| compound | symmetry | case | functional | remark | result | experimental value |
|---|---|---|---|---|---|---|
| PtSb | P6_3/mmc | using the NiSb cell parameters | DFT (PBEsol) | - | mean NN distance 2.564 angstrom; avg. NN distance at the Pt site (8 neighbors) 2.578 angstrom | - |
| RuIr | P-3m1 | - | DFT (PBEsol) | - | density of states within about 0.2 eV of the Fermi energy 0.858 states/eV per atom; ⟨vF⟩ 5.330 10⁵ m/s; ħω_p (directional average) 7.987 eV; ħω_p,ab 8.409 eV; bare c-axis plasma frequency ωp,c 7.066 eV; orientation-averaged ρλ product 5.167 10⁻¹⁶ Ω m² | - |
| CdCSe3 | R-3c | - | DFT (PBEsol) | - | G_VRH 14.53 GPa; E_VRH 39.44 GPa; elastic constant C11 83.94 GPa; elastic constant C12 45.25 GPa; elastic constant C13 34.94 GPa | - |
| wurtzite gallium monophosphide | P6_3mc | - | PET-OMAD-S (machine-learned potential) | - | bulk modulus K 77 GPa | GaP (F-43m): bulk modulus = 88.7 GPa |
| TiNbMo2 | P2/m | - | DFT (PBEsol) | - | density of states within about 0.2 eV of the Fermi energy 1.142 states/eV per atom; ⟨vF⟩ 3.919 10⁵ m/s; G_VRH 57.32 GPa; E_VRH 157.5 GPa; ħω_p (directional average) 6.705 eV; orientation-averaged ρλ product 5.889 10⁻¹⁶ Ω m² | - |
| MgZnO2 | P4/mmm | - | DFT (PBEsol) | - | lowest optical-branch frequency at the BZ center (negative for an imaginary mode) 183.4 cm-1; mean κ_lat (T = 300 K) 18.17 W/m·K; phonon thermal conductivity κph in the plane normal to c at 300 K 18.60 W/m·K; phonon thermal conductivity along the c-axis at 300 K 17.32 W/m·K; directionally averaged lattice thermal conductivity at 300 K without isotope scattering 18.63 W/m·K | - |
| ε-HfH2 | I4/mmm | - | DFT-LDA | doubtful | ⟨vF⟩ 5.012 10⁵ m/s | - |
| perovskite-type LuRh3B | - | using the ScRh3B cell parameters | DFT (PBE) | - | density of states within about 0.2 eV of the Fermi energy 0.668 states/eV per atom | - |
| ScInN2 | R-3m | - | PET-OMAD-S (machine-learned potential) | - | bulk modulus K 178 GPa | - |
| CsCl-type cobalt monoaluminide | - | at 5 GPa | r2SCAN meta-GGA | - | electron-phonon coupling parameter 0.054; electron MFP at 300 K 90.80 nm | - |
| Al2SbAs | P-4m2 | - | DFT (PBEsol) | - | G_VRH 33.21 GPa; E_VRH 84.48 GPa; ω_max(Γ) of the simulation cell 366.0 cm-1; excess enthalpy over a mechanical mixture of F-43m AlAs and F-43m AlSb 33.42 meV atom⁻¹; ν_VRH 0.272; polycrystalline longitudinal elastic wave velocity vl 5.146 km s⁻¹ | - |
| SrRu2P2 | I4/mmm | - | DFT (PBEsol) | - | density of states within about 0.2 eV of the Fermi energy 0.327 states/eV per atom; G_VRH 59.48 GPa; E_VRH 147.5 GPa; elastic constant C11 251.5 GPa; elastic constant C12 104.3 GPa; elastic constant C13 54.46 GPa | - |
| NbVB | P3m1 | - | DFT (PBEsol) | - | basal-plane resistivity scaling figure of merit (ρ0λ) 7.712 10⁻¹⁶ Ω m²; bulk resistivity × MFP, c direction 13.77 10⁻¹⁶ Ω m² | - |
| layered alpha-lithium aluminium oxide | - | - | DFT (PBE) | - | CBM effective mass 0.52 m_0 | - |
| SrPb | Cmcm | - | DFT-LDA | - | atomic volume 33.9 Å3/atom | volume = 35.66 Å³/atom (diffraction) |
| C15 LaIr2 | - | using the LaPt2 cell parameters | DFT (PBEsol) | - | mean NN distance 2.896 angstrom; avg. NN distance at the Ir site (6 neighbors) 2.738 angstrom | - |